Computed values

At the HSEsol level, Hf3TaCN3 in Pmmm, no. 47 shows a volume per atom of 11.3 Å3/atom.
According to HSE06 hybrid DFT, orthorhombic SZO in Pnma, no. 62 ((001) plane strained biaxially by +1%) has a calculated Eg of 5.26 eV.
According to r2SCAN meta-GGA, AgCs2GaF6 in P-3m1, no. 164 has a volume per atom of 20.4 Å3/atom.
According to SevenNet-l3i5 (machine-learned potential), CdCu2Zn2Se5 in R3m, no. 160 (remark: without LO-TO splitting) has a highest phonon wavenumber at q = 0 (without LO–TO splitting) of 196 1/cm.
According to HSE06 hybrid DFT, ScGaZnO4 in R3m, no. 160 (+1.5% biaxial strain parallel to (0001), zero out-of-plane strain) has a calculated Eg of 4.12 eV.
According to r2SCAN meta-GGA, CaCu2SiS2Se2 in Fmm2, no. 42 has a calculated lowest direct band-gap energy E_dir of 1.927 eV.
According to rVV10, Pt2GeO6 in C2/m, no. 12 has a calculated Eg of 1.38 eV.
According to DFT (PBEsol), LaHgPO in P4/nmm, no. 129 has a volume per atom of 19.1 Å3/atom.
At the r2SCAN meta-GGA level, CuSi2P3 in Imm2, no. 44 ((100) plane strained biaxially by -3%) (remark: without LO-TO splitting) shows a highest phonon wavenumber at q = 0 (without LO–TO splitting) of 558 1/cm.
At the r2SCAN meta-GGA level, Zr2TiHfN4 in P3m1, no. 156 shows a volume per atom of 11.3 Å3/atom.
According to DFT-LDA, Cs2PdH6 in Fm-3m has a Poisson's ratio from the Hill-averaged bulk and shear moduli of 0.349, a polycrystalline longitudinal elastic wave velocity vl of 2.484 km/s, a transverse sound velocity vt of the polycrystalline aggregate of 1.196 km/s and a Debye temperature from elastic constants of 152.2 K.
According to SevenNet-0 (machine-learned potential), KSrTi2O6 in P4/mmm, no. 123 has a volume per atom of 12.3 Å3/atom.
According to DFT (PBEsol), Cs2Na2SIBr in I4mm, no. 107 has a volume per atom of 38.6 Å3/atom.
At the r²SCAN+SOC level, Pt4Al3GaGe4 in P-43m, no. 215 (remark: doubtful) shows a near-Fermi-level density of states (DOS, window half-width ≈ 0.4 eV) of 0.355 states/eV per atom.
At the r²SCAN+rVV10 level, Al2Se5 in C2/m, no. 12 (-3% uniaxial strain parallel to [010]) shows an E_strain of 7.058 meV/atom and an applied uniaxial stress (σ > 0 for tension) of -3.021 GPa.
According to DFT (PBEsol), half-Heusler ZrCoBi (remark: without LO-TO splitting) has a highest phonon wavenumber at q = 0 (without LO–TO splitting) of 223 1/cm.
According to BEEF-vdW, 1T-HfS2 in P-3m1 (-3% uniaxial strain along [11-20]) has an E_strain of 9.210 meV/atom and an applied uniaxial stress (σ > 0 for tension) of -4.089 GPa.
According to rVV10, La2CuZn in R3m, no. 160 has a K0 of 30 GPa.
According to r2SCAN meta-GGA, Ag2SnTeO6 in R3, no. 146 has a formation enthalpy of -1.03 eV per atom.
At the PET-OMAD-S (machine-learned potential) level, tantala in Pmmn, no. 59 ((100) plane strained biaxially by +1.6%) shows a volume per atom of 14.0 Å3/atom. As measured, unstrained Ta2O5 (Pmmm) has a volume of 12.73 Å³/atom (diffraction).
At the r2SCAN meta-GGA level, HfMoPt4 in Pmmm, no. 47 shows a calculated density of 18.34 g/cm3, an average nearest-neighbour interatomic distance of 2.771 angstrom, a length of lattice vector a of 2.886 angstrom, a lattice parameter b of 3.870 angstrom, a c-axis length of 8.551 angstrom and a mean distance d_avg of the 12 nearest atoms from the Hf site of 2.842 angstrom.
At the HSE06 hybrid DFT level, K3RbAg2Bi2 in Pm shows a mean distance d_avg of the 15 nearest atoms from the K site of 4.026 angstrom.
According to DFT (PBEsol), TiCo2Pt in P4/mmm, no. 123 ((001) plane strained biaxially by -0.75%) (remark: doubtful: the cells may be in different spin or electronic states, so their differences needn't come from the stated change; without LO-TO splitting) has a highest phonon wavenumber at q = 0 (without LO–TO splitting) of 264 1/cm.
According to DFT (PBEsol), Sn8S3Se4Te in R3m, no. 160 (remark: without LO-TO splitting) has a highest phonon wavenumber at q = 0 (without LO–TO splitting) of 212 1/cm.